First-principles data

compound, system, method, V/N [Å3/atom], measured
fcc palladium, (001) in-plane biaxial strain of -1%, PBEsol, 14.5, unstrained Pd (Fm-3m): volume 14.75 Å³/atom (diffraction)